Calculated properties

Task: estimate the r²SCAN result for Y₂ZrO₅ [C2/m, No. 12].
Answer: average volume per atom 13.7 Å³/atom

Q: What does r²SCAN give for Ca₂RhPtP₂ [Pmc2₁, No. 26]?
A: The average volume per atom is 19.4 Å³/atom.

Q: What does r2SCAN+U give for VP2O7 [C2/c]?
A: The average volume per atom is 12.1 Å³/atom.
Experiment gives VP2O7 (C2/c) a volume of 12.21 Å³/atom (diffraction).

Task: estimate the r2SCAN+U result for Cu₃Zn(P₂O₇)₂ [P1, No. 1].
Answer: average volume per atom 11.2 Å³/atom